Calculated properties

With GW (G0W0 from PBE), we obtain for B3P2As (space group Pmm2) (at 16 GPa) a calculated lowest direct band-gap energy E_dir of 1.677 eV.
With GGA-PBEsol, we obtain for Zr2NbGe2 (space group P4/mbm) a bulk elastic modulus of 154 GPa.
Calculations on Hf4InC2Sb (space group P-6m2) with SevenNet-l3i5 (machine-learned potential) yield a C44 of 46.10 GPa, a Poisson's ratio (Voigt–Reuss–Hill average) of 0.326, a polycrystalline longitudinal sound velocity of 4.149 km s⁻¹, a transverse acoustic velocity vT in polycrystalline form of 2.107 km s⁻¹ and a Debye temperature from elastic constants of 269.6 K.
With optB86b-vdW, we obtain for Rh3Zn2 (space group R-3m) (remark: doubtful: it includes the strain energy of another functional's geometry) a ΔEf of -0.08 eV atom⁻¹.
Calculations on Sc2TlInSe4 (space group P2/m) with SG4 yield a calculated bandgap of 0.00 eV.
Calculations on MgHg2Be2Te5 (space group Imm2) with GGA-PBEsol yield a calculated bandgap of 0.59 eV.
Calculations on a sheet of CdPb5O6 with HSE (remark: doubtful) yield a conduction band minimum below the vacuum level of 1.93 eV.
Calculations on K2TaBr6 (space group Fm-3m) with LDA yield an average DOS within approximately ±0.2 eV of the Fermi level of 0.924 states/eV per atom.
Calculations on ZrGa2F8 (space group C2/m) with r²SCAN yield a calculated lowest direct band-gap energy E_dir of 4.292 eV.
With PET-OMat-S (machine-learned potential), we obtain for Ti2PtAl3 (space group Cmmm) (+1.5% shear strain between [100] and [010]) an elastic strain energy of 1.013 meV per atom and a shear stress τ of 1.378 GPa.
With rVV10, we obtain for BaPbNCl (space group Pmm2) a lowest optical-branch frequency at the BZ center (negative for an imaginary mode) of -58.28 1/cm.
With HSE, we obtain for Ga4B4As6BiSb (space group Pm) a calculated lowest direct band-gap energy E_dir of 0.716 eV.
Calculations on RbLiAg2Te2 (space group P-3m1) with HSE yield a calculated bandgap of 1.42 eV.
Calculations on K2ZnCdAs2 (space group P-4m2) with GGA-PBEsol (remark: doubtful: the gap is so narrow that the bands may be crossed or inverted) yield a calculated lowest direct band-gap energy E_dir of 0.160 eV.
With rSCAN, we obtain for Cs3Cl2Br (space group P-6m2) (+0.8% uniaxial strain along [0001]) an effective mass of electrons of 0.41 m_e.
Calculations on Hf2Nb3N4 (space group P-3m1) with r²SCAN yield a density of 10.56 g/cm^3, an average distance from each atom to its closest neighbor of 2.212 angstrom, an a-axis length of 3.130 angstrom, a c-axis lattice parameter of 12.81 angstrom and an average distance from the Nb site to the atoms in its nearest-neighbour shell of 2.239 angstrom.
Calculations on VMnFeGa (space group P-43m) with r²SCAN (remark: doubtful: the cell isn't fully relaxed) yield a volume of 12.3 Å^3/atom.
With r2SCAN+D3(BJ), we obtain for Ba4PdCuZn2 (space group P-6m2) (remark: without LO-TO splitting) a highest optical phonon frequency at Γ of 166 1/cm.
With rigid-ion Morse (force field), we obtain for Si3Ge5O16 (space group P1) (at 3 GPa) a volume of 12.7 Å^3/atom.
With GGA-PBEsol, we obtain for Fe13Ge3 (space group Pm-3m) (+1.5% uniaxial strain along [110], other dimensions held) an average DOS within approximately ±0.4 eV of the Fermi level of 0.959 states/eV per atom, a spin polarization near the Fermi level of -6.50 %, a maximum site-projected spin moment of 2.497 Bohr magnetons, an elastic strain energy of 2.536 meV per atom and a uniaxial stress (+ tensile, − compressive) of 4.878 GPa.
With SG4, we obtain for Ir7Hg (space group Fm-3m) (on the lattice of Ir7In) (remark: doubtful) an average DOS within approximately ±0.2 eV of the Fermi level of 1.027 states/eV per atom.
With DD-RSH-CAM, we obtain for Sc2Si4O11 (space group P-1) a calculated bandgap of 8.61 eV.
With OFR2, we obtain for Cu5Al2 (space group I4/mmm) (at 2.5 GPa) an average DOS within approximately ±0.2 eV of the Fermi level of 0.258 states/eV per atom.
With GLLB-SC, we obtain for BaSrZrTiO6 (space group F-43m) (+1.5% uniaxial strain along [001]) a calculated bandgap of 4.68 eV.
Calculations on In2PbCl2Br2 (space group C2/m) (+2.4% biaxial strain in the (001) plane, other dimensions held) with r2SCAN+rVV10 yield an effective mass of electrons of 0.60 m_e.
With GGA-PBEsol, we obtain for ScNb4Fe5 (space group P4/mmm) (+1.2% uniaxial strain along [100]) an average DOS within approximately ±0.2 eV of the Fermi level of 0.829 states/eV per atom, a spin polarization near the Fermi level of 62.76 %, a maximum site-projected spin moment of 1.169 Bohr magnetons, an elastic strain energy of 1.020 meV per atom and a uniaxial stress (+ tensile, − compressive) of 2.354 GPa.
Calculations on Pd8Se7S (space group P1) (at 4.5 GPa) with GGA-PBEsol yield a calculated bandgap of 0.00 eV.
With MS-PBEl, we obtain for Mn2Co5Pt (space group P4mm) a total magnetic moment per atom of 2.04 μB per atom.
With GGA-PBEsol, we obtain for BaLaS2F (space group P4/nmm) a ΔEf of -2.63 eV atom⁻¹.
Calculations on Pb2H3Cl (space group P-3m1) with RPA@r2SCAN yield a ΔEf of 0.05 eV atom⁻¹.
Calculations on SrAu3Ga (space group P4/nmm) with GAM yield an average DOS within approximately ±0.2 eV of the Fermi level of 0.287 states/eV per atom.
Calculations on C6H8O5 (space group P2/c) (at 3 GPa) with r2SCAN+D3(BJ) yield a volume of 7.3 Å^3/atom. In the lab, C6H8O5 (P2/c) at ambient pressure shows a volume of 8.54 Å³/atom (203 K, diffraction).